NaYS<sub>2</sub> (#166)
functional: GGA-PBEsol
computed band gap: 2.14 eV
measured: NaYS2 (R-3m): band gap = 4.01 eV (doped, band edge in photoluminescence excitation)

TaMoGe2Si2(100) (C2/m, no. 12), 16.3 Å slab
functional: GGA-PBE
computed band gap: 0.00 eV

Ge3SSeTe(010) (Cm, no. 8), 10.0 Å slab
functional: HSE06@PBE
computed band gap: 1.10 eV

TiPdSi<sub>2</sub> (100) surface (#31), 5.9-Å-thick slab
functional: GGA-PBE
computed band gap: 0.00 eV

PdNiIn<sub>3</sub> (11-20) surface (#156), 4.4-Å-thick slab
functional: GGA-PBEsol
computed band gap: 0.00 eV

NaLiTa<sub>2</sub>O<sub>6</sub> (#146)
functional: GGA-PBE
computed band gap: 3.35 eV

NaAlAsI (110) surface (#69), 5.9-Å-thick slab
functional: HSE06@PBE
computed band gap: 1.39 eV

InAl<sub>3</sub>As<sub>4</sub> (#8)
functional: HSE06@PBE
computed band gap: 1.96 eV

L10 TiGa
functional: AM05
computed band gap: 0.00 eV

ε-Bi<sub>2</sub>O<sub>3</sub> (001) surface, 11.2-Å-thick slab
functional: GGA-PBEsol
computed band gap: 1.68 eV
measured: bulk Bi2O3 (α): band gap = 2.85 eV (indirect)

ScGa<sub>3</sub>O<sub>6</sub> (#146)
functional: GW (G₀W₀@PBEsol)
computed band gap: 5.10 eV

CdHg<sub>2</sub>S<sub>3</sub> (#156)
functional: HSE
computed band gap: 0.61 eV